Computed values

formula  space group  case  expt.  method  remark  result
HfZrO4  Pc  -  -  PBE  -  electron effective mass 2.57 m_e
Cd<sub>4</sub>SeS<sub>3</sub>  P-43m  -  -  PBEsol  -  lattice constant a 5.896 Å; density 5.061 g/cm³; mean distance to the nearest neighbour 2.543 Å
Sn<sub>4</sub>Cu<sub>3</sub>Au  P-6m2  -  -  PET-OMAD-S (machine-learned potential)  -  shear modulus (Hill average) 33.14 GPa; Young's modulus (Hill average) 87.94 GPa; elastic constant C11 117.7 GPa; elastic constant C12 72.81 GPa; elastic constant C13 57.79 GPa; elastic constant C33 151.4 GPa
Sn<sub>3</sub>Ge<sub>3</sub>Si<sub>4</sub>  Imm2  +1.5% uniaxial strain along [010]  -  PBE  -  density of states within about 0.2 eV of the Fermi level 0.106 states/eV per atom; energy relative to the unstrained cell 1.501 meV/atom; uniaxial stress, positive in tension 1.188 GPa
NiPtGeSi  P2<sub>1</sub>  -  -  PBEsol  -  volume 14 Å³/atom
ZnPbS<sub>2</sub>  P-6m2  -  -  PBE  -  density of states within about 0.2 eV of the Fermi level 0.128 states/eV per atom
ZrTa5C6  P-3m1  -2% biaxial strain in the (0001) plane  -  PBEsol  -  density of states within about 0.4 eV of the Fermi level 0.296 states/eV per atom
α-lead(II) oxide  P4/nmm  -  volume 19.64 Å³/atom (2 K, diffraction)  PET-MAD-S 1.6+D3(BJ) (machine-learned potential)  -  volume 21 Å³/atom
Ge<sub>7</sub>Sn  P3m1  +3% biaxial strain in the (0001) plane  Ge0.875Sn0.125 (alloy, diamond cubic, biaxially strained, Fd-3m): highest zone-centre phonon 295 cm⁻¹ (film, 125 K, Raman spectroscopy)  PBE  without LO-TO splitting  highest zone-center phonon 265 cm-1
Nb<sub>2</sub>Li<sub>16</sub>N<sub>8</sub>O  R-3  -  -  PBE  -  hole mass (harmonic mean over directions) 2.931 m_e
Sr3MgNb2O9  P-3m1  +0.5% uniaxial strain along [11-20]  -  WC  -  theoretical band gap 2.6 eV
SnGeSe<sub>2</sub>  Pmn2<sub>1</sub>  +2.4% biaxial strain in the (010) plane  -  rev-vdW-DF2  -  longest distance from Se to its first shell of neighbours 2.817 Å; strain normal to the (010) plane -1.247 %
Cd2InAlO5  P63/mmc  -  -  PBEsol  -  hole mass (harmonic mean over directions) 3.499 m_e
tetragonal spinel lithium zinc niobate  -  +0.5% biaxial strain in the (100) plane  unstrained LiZnNbO4 (P4322): volume 11.09 Å³/atom (diffraction)  PBEsol  -  volume 11 Å³/atom
Sn<sub>4</sub>GeSi<sub>7</sub>  Cm  +1% uniaxial strain along [010]  -  LDA  -  volume 24 Å³/atom
NiCo<sub>2</sub>Fe<sub>2</sub>  R3m  +1.5% uniaxial strain along [11-20], other dimensions held  -  MEAM (force field)  -  energy relative to the unstrained cell 2.303 meV/atom; uniaxial stress, positive in tension 4.242 GPa